DFT results

Compound; Symmetry; System; lab value; Functional; Result
Li4MoFe3P4; Amm2; -3% isotropic strain within the (100) plane; -; PBE; volume 13.6 Å³/atom
Hf9Re3MnP; P63/mmc; -; -; PBE; maximum local spin moment 1.240 μB
Bi2Te3; R-3m; -; volume = 33.95 Å³/atom (diffraction); LDA; volume 33.2 Å³/atom
SnSi3; Pmn21; -; -; PET-MAD-S 1.6 (machine-learned potential); volume 23.4 Å³/atom